Simulation summary

When the neutral point defect Va(Ta) (site 1 of 2) in Ta2NbVN4 (No. 8) (24-atom cell) is calculated with r²SCAN, the density of states within about 0.4 eV of the Fermi level is 0.224 states/eV per atom, the spin polarisation near the Fermi level is 30.55 %, the net spin moment of the cell is 1.443 μB and the largest spin moment on one atom is 1.001 μB. We ran PET-MAD-S 1.6 (machine-learned potential) on GeSc2Se2Te2 (No. 44) and found that its volume is 27 Å³ per atom. We ran PBE+D3(BJ) on a freestanding sheet of Ga2TeSe (No. 160) (4 layers) and found that its cleavage energy is 0.3 J/m². When RuCoAl2 (001) (No. 4) (4.7 Å film) is calculated with LDA, the mean distance to the nearest neighbour is 2.372 Å, the distance between the film's outermost nuclei is 3.020 Å and the shortest distance between two atoms is 2.358 Å. When chalcopyrite LiInTe2 (110) (9.2 Å film) is calculated with HSE, the ionization potential is 6.1 eV. When MgZnO2 (No. 156) is calculated with GGA-PBE, the lattice constant a is 3.299 Å and the lattice constant c is 5.209 Å. When Ni4SiGe3 (No. 6) is calculated with GGA-PBE, the density of states within about 0.4 eV of the Fermi level is 0.329 states/eV per atom. We ran HSE on P substituting for O in MgO (I4/mmm) (under +0.8% of biaxial strain in the (001) plane, 1 in 27) and found that its calculated widest gap near the Fermi level is 3.345 eV, its calculated gap between filled and empty levels is 0.000 eV, its net spin moment of the cell is 1 μB and its largest spin moment on one atom is 0.332 μB. Experiment gives undoped MgO (phase not stated) a band gap of 7.8 eV (bulk value, approximate). We ran GGA-PBEsol on a neutral O interstitial in wurtzite ZnO (P63mc) (36-atom cell, O-rich) and found that its formation energy is 1.8 eV. We ran GGA-PBE on AlSc2N3 (001) (No. 139) (13.1 Å film) and found that its electron affinity is 2.9 eV. When Zn7S4Se2Te (No. 160) is calculated with HSE06@PBE, the calculated widest gap near the Fermi level is 1.059 eV and the calculated gap between filled and empty levels is 1.059 eV. When MnSe (001) (No. 225) (7.9 Å film) is calculated with GGA-PBE (remark: not the ground state), the density of states within about 0.2 eV of the Fermi level is 0.317 states/eV per atom, the spin polarisation near the Fermi level is -27.24 % and the largest spin moment on one atom is 4.509 μB. When the (001) surface of TiGe2O6 (C2) (17.3 Å film) is calculated with r²SCAN (remark: doubtful: it includes the strain energy of another functional's geometry), the surface energy is 0.6 J/m². When the (100) surface of PdSe2 (Pa-3) (9.3 Å film) is calculated with GGA-PBEsol, the mean distance to the nearest neighbour is 2.452 Å, the distance between the film's outermost nuclei is 7.716 Å and the shortest distance between two atoms is 2.389 Å. We ran r²SCAN on the point defect In(Si) (next to 2 C) in Si2CGe (No. 25) (1 in 16) (remark: doubtful: it includes the strain energy of another functional's geometry) and found that its substitution energy is 1.1 eV. When Bi2InSbS2Te4 (No. 6) is calculated with optB88-vdW (remark: doubtful: it includes the strain energy of another functional's geometry), the formation energy is -0.3 eV per atom. When AlSiGeTaO8 (No. 119) is calculated with GGA-PBE, the mean electron effective mass is 0.97 electron masses. When a freestanding sheet of 2H-WS2 (No. 194) (1 layer) is calculated with HSE06@PBE, the ionization potential is 5.9 eV. When WS2 (R3m) is measured, the ionisation energy is 5.74 eV (film, 1 layer). We ran GGA-PBE on LaLuO3 (11-20) (No. 156) (3.8 Å film) and found that its mean distance to the nearest neighbour is 2.145 Å, its distance between the film's outermost nuclei is 2.623 Å and its shortest distance between two atoms is 2.098 Å. We ran GGA-PBEsol on A15 Nb3Sn (remark: doubtful: the average over energy may be far from the value at the Fermi level itself, and can even change the other way) and found that its density of states within about 0.4 eV of the Fermi level is 1.168 states/eV per atom. We ran PBE0@PBE on the (110) surface of NaH (Fm-3m) (5.1 Å film) and found that its ionization potential is 5.0 eV. We ran GGA-PBE on Co substituting for Pt (site 2 of 3) in Pt3PdSi4 (Pm) (under +1.5% of biaxial strain in the (010) plane (on the ordered crystal's own axes), 16.7% Co) and found that its density of states within about 0.4 eV of the Fermi level is 0.261 states/eV per atom. When Mg4SeTe3 (010) (No. 8) (4.5 Å film) is calculated with GGA-PBE, the electron affinity is 3.1 eV. When the point defect Cl(O) (next to 1 Cd and 3 Mg) in MgCdZnO3 (No. 1) (1 in 12) is calculated with GGA-PBEsol, the substitution energy is 2.2 eV.